AuCu<sub>3</sub>Sn<sub>4</sub>(10-10) in #164, 11.0 Å thin film
functional: GGA-PBE
E<sub>vac</sub> − E<sub>F</sub>: 4.3 eV

C (carbon) in #166
functional: r2SCAN+rVV10
V/N: 9 Å³/atom
lab value: C (Fd-3m): volume 5.67 Å³/atom (283 K, diffraction)

CsCaH<sub>3</sub> (cesium calcium hydride) in #166, neutral vacant Cs site, biaxially strained by -1% in the (111) plane (ordered-cell indices), supercell of 45 atoms
functional: revTPSS
maximum local spin moment: 0.019 μ_B

TiSi in Cmmm, (100) surface, 9.0 Å film
functional: rVV10
E<sub>vac</sub> − E<sub>F</sub>: 4.0 eV

Mg4S3Te in P3m1, Sb substituting for Te, 1 in 4
functional: GGA-PBEsol
lattice parameter a: 4.095 Å
unit-cell edge length c: 13.68 Å
⟨d<sub>NN</sub>⟩ (dopant site, 4-fold coordination): 2.729 Å
relative change in volume per atom: -0.328 %

ZrTaCN(11-20) in #160, 8.0 Å thin film
functional: MS2
E<sub>vac</sub> − E<sub>F</sub>: 3.3 eV

Bi<sub>7</sub>SbTe<sub>12</sub> in #160
functional: PET-OMat-S+D3(BJ) (machine-learned potential)
bulk modulus: 39 GPa

PbSnS<sub>3</sub>, atomically thin sheet
functional: GGA-PBE
remark: doubtful
EA: 6.3 eV

B2 CoAl in Pm-3m, (110) surface, 9.9 Å film
functional: PET-OMat-S (machine-learned potential)
surface formation energy: 2.1 J/m^2

InGaP2 in P3m1, (11-20) surface, 8.1 Å film
functional: GGA-PBE
nearest-neighbor distance averaged over all atoms: 2.405 Å
slab thickness d between the centres of the outermost atoms: 6.737 Å
minimum nearest-neighbour distance: 2.326 Å

PtNi6 in C2/m, (100) surface, 14.9 Å film
functional: GGA-PBEsol
computed bandgap energy: 0.0 eV

ZrVS<sub>4</sub> in #187, P atom occupying a S lattice site (next to 3 Zr), (0001)-oriented, in-plane biaxial strain of +1%, 1 of 16 sites doped
functional: r2SCAN meta-GGA
electronic density of states near the Fermi level (within about 0.4 eV): 0.298 states/eV per atom
spin polarisation near the Fermi level: 17.65 %
net spin magnetization integrated over the cell: 4.754 μ_B
maximum local spin moment: 1.109 μ_B

BN (boron nitride), C atom occupying a N lattice site in a sheet, 1 out of 16
functional: GGA-PBEsol
ionization potential: 5.6 eV

Fe<sub>5</sub>Co<sub>4</sub>Ni in #123
functional: SevenNet-l3i5 (machine-learned potential)
remark: doubtful: it relaxed to a cell whose proportions differ from the given one's by over 8%
bulk modulus: 137 GPa

Si3C in P-1, As substituting for C, 1 in 8
functional: optB88-vdW
electronic density of states near the Fermi level (within about 0.4 eV): 0.149 states/eV per atom

α-diplatinum silicide(100), 9.8 Å thin film
functional: GGA-PBE
remark: doubtful: it includes the strain energy of another functional's geometry
surface formation energy: 1.5 J/m^2

α-titanium(11-20), 4.3 Å thin film
functional: DFT-LDA
electronic density of states near the Fermi level (within about 0.2 eV): 1.909 states/eV per atom

MgSiO3 in R3c
functional: GGA-PBE
remark: doubtful: it includes the strain energy of another functional's geometry
formation energy: -2.5 eV per atom
lab value: MgSiO3 (α1): formation enthalpy -1548.9 kJ/mol (298 K)

ordered W<sub>0.5</sub>Mo<sub>0.5</sub>GeSi in #99
functional: optB88-vdW
electronic density of states near the Fermi level (within about 0.4 eV): 0.190 states/eV per atom

ordered Al<sub>0.875</sub>Ga<sub>0.125</sub>Te<sub>0.5</sub>Se<sub>0.5</sub> in #160
functional: PET-OMat-S+D3(BJ) (machine-learned potential)
bulk modulus: 27 GPa

rutile-type zirconia(100) in #136, 7.4 Å thin film
functional: GGA-PBE
computed E<sub>g</sub>^dir: 3.625 eV
lab value: bulk ZrO2 (monoclinic, P21/c): smallest direct gap 5.3 eV (electron energy loss spectroscopy)

Ta<sub>2</sub>V<sub>3</sub>Si in #194
functional: GGA-PBE
V/N: 15 Å³/atom

Sn<sub>4</sub>As<sub>3</sub> in #166
functional: GGA-PBEsol
formation energy: -0.1 eV per atom

NiCu5 in C2/m, (010) surface, 7.5 Å film
functional: r2SCAN meta-GGA
electronic density of states near the Fermi level (within about 0.2 eV): 0.440 states/eV per atom